First-principles data

Compound	Symmetry	System	lab value	Functional	Result
tetragonal BeCd<sub>3</sub>Se<sub>4</sub>	I-42m	fixed BeZn<sub>3</sub>Se<sub>4</sub> cell	-	HSE06	calculated minimum direct band gap 2.516 eV
ZnO	P3m1	-	ZnO (P63mc): volume 11.80 Å³/atom (diffraction)	HSE06	cell volume per atom 11.9 Å^3/atom
rhombohedral PbSSeSn	R3m	uniaxial [1-100] strain of +0.8%	-	r2SCAN	calculated minimum direct band gap 0.251 eV
tetragonal BrF<sub>4</sub>Na<sub>5</sub>	I4/m	-	-	PET-MAD-S 1.6 (machine-learned potential)	E<sub>f</sub> -2.64 eV per atom